Simulation summary

| Crystal | Symmetry | Case | Method | Remark | Result | experiment |
|---|---|---|---|---|---|---|
| Al6Cu6Ti | C2/m | neutral interstitial C, 26-atom cell, μi = μi(pure element) | vdW-DF-cx | doubtful: it includes the strain energy of another functional's geometry | formation energy E_f 1.96 eV | - |
| Li3Hg2In3Se6S2 | P1 | - | r2SCAN | - | directionally averaged hole effective mass (harmonic mean) 0.456 m_e; GH 14.97 GPa; VRH Young's modulus 39.81 GPa; mixing enthalpy with respect to P-4 Li3Hg2In3Se8 and P-4 Li3Hg2In3S8 1.927 meV atom⁻¹; Hill-averaged Poisson ratio 0.329; longitudinal sound speed in the polycrystalline material 3.371 km s⁻¹ | - |
| Rh8W | - | film with its surfaces parallel to the (110) planes, t_film ≈ 11 Å, surface ∥ parent {100}_cubic | vdW-DF-cx | - | E_vac − EF 4.79 eV | - |
| In4HgP4S(11-20) surface | R3m | film 8.3 angstroms in thickness | HSE06 | - | mean NN distance 2.490 angstrom; slab thickness between the outermost nuclei 6.826 angstrom; minimum nearest-neighbour distance 2.419 angstrom | - |
| Nb2Ti(110) surface | I4/mmm | film 11.5 angstroms in thickness | r2SCAN | - | density of electronic states g(E) within roughly 0.2 eV on either side of the Fermi level 1.549 states/eV per atom | - |
| ThAu2In | Fm-3m | (110) surface, 7.5 Å film | r2SCAN+SOC | - | E_vac − EF 3.75 eV | - |
| Ga2Cu2Y(100) surface | P4/nmm | film 6.1 angstroms in thickness | r2SCAN+SOC | - | E_vac − EF 3.95 eV | - |
| AlIrRuTi | F-43m | - | HSE06 | - | me* 0.44 m_e | - |
| AcTlSe2 | R-3m | - | PBEsol | - | formation energy per atom -1.37 eV per atom | - |
| Cu2Ni3Co | - | film with its surfaces parallel to the (0001) planes, about 12 Å thick, with ruthenium in place of the outermost nickel | PBEsol | - | spin polarisation of the electronic states near the Fermi level -48.32 %; largest atomic spin magnetic moment 1.741 Bohr magnetons | - |
| D019 Ti3In | P63/mmc | Au substituting for In, 1 in 6 | HSE06 | - | density of electronic states g(E) within roughly 0.4 eV on either side of the Fermi level 0.761 states/eV per atom | - |
| Al2AuTi3(110) surface | P4/mmm | film 6.0 angstroms in thickness | PBEsol | - | γ_surf 1.87 J m-2 | - |
| V2HfP(100) surface | Cmcm | film 5.0 angstroms in thickness | r2SCAN+SOC | - | density of electronic states g(E) within roughly 0.2 eV on either side of the Fermi level 1.015 states/eV per atom | - |
| D03 AlFe3 | - | substitutional Co impurity at the Fe site (next to 8 Fe), sublattice concentration 1/24 | r2SCAN | - | ΔE_sub -0.17 eV | - |
| Al3GaP3As(11-20) surface | P3m1 | film 5.8 angstroms in thickness | PBEsol | - | CBM depth below vacuum 4.60 eV | - |
| Al6Zn2Ni | P31m | - | r2SCAN+rVV10 | - | density of electronic states g(E) within roughly 0.4 eV on either side of the Fermi level 0.282 states/eV per atom | - |
| FeZrBa2O6 | I4/mmm | neutral Ba vacancy, 30-atom cell, μi = μi(pure element) | HSE06 | doubtful: it includes the strain energy of another functional's geometry | formation energy E_f 9.19 eV | - |
| Nb2W3Mo2 | R-3m | neutral W vacancy (next to 6 Mo and 2 W), 28-atom cell, from the pure elements | PBEsol | - | formation energy E_f 4.69 eV | - |
| Y3IrAu2In3 | P-62m | - | SevenNet-0 (machine-learned potential) | - | formation energy per atom -0.74 eV per atom | - |
| AlCuTi(11-20) surface | P-6m2 | film 8.4 angstroms in thickness | PBEsol | - | E_vac − EF 4.49 eV | - |
| InAlCu4S6 | Cm | - | r2SCAN | - | volume 19.0 A^3/atom | - |
| 1T-NbS2 | P-3m1 | - | r2SCAN+D3(BJ) | - | cell parameter a 3.368 angstrom; lattice parameter c 5.882 angstrom; crystal density 4.513 g/cm³; mean NN distance 2.471 angstrom; average nearest-neighbor distance around S (CN = 3) 2.471 angstrom | NbS2 (P-3m1): a = 3.42, c = 5.938 Å (film, 293 K, synchrotron powder XRD); NbS2 (rhombohedral, R3m): density = 4.4 g/cm³ (298 K) |
| TlGdS2 | R-3m | - | PBEsol | - | computed widest band gap in the vicinity of the Fermi level 0.704 eV; computed energy gap between occupied and unoccupied states 0.704 eV | - |
| Co2Fe8Si(100) surface | C2/m | film 6.9 angstroms in thickness | r2SCAN | doubtful: it includes the strain energy of another functional's geometry | γ_surf 2.81 J m-2 | - |